Calculated properties

rhombohedral PbSnO2 [R3m] (-1.5% equibiaxial strain in (0001)) was studied in HSE06@PBE, where its theoretical lowest direct bandgap equals 1.848 eV.
hexagonal V2STe2 [P-6m2] was studied in r2SCAN+rVV10 (remark: doubtful: it includes the strain energy of another functional's geometry), where its formation enthalpy equals -0.58 eV/atom.
A 2D sheet of Ge4NH4Br was studied in DFT (PBEsol) (remark: doubtful), where its VBM depth below vacuum equals 4.63 eV.
TeO2 [P212121] was studied in DFT (PBEsol), where its atomic volume equals 14.9 Å³/atom. Experimentally, TeO2 (P212121) has a volume of 15.23 Å³/atom (diffraction).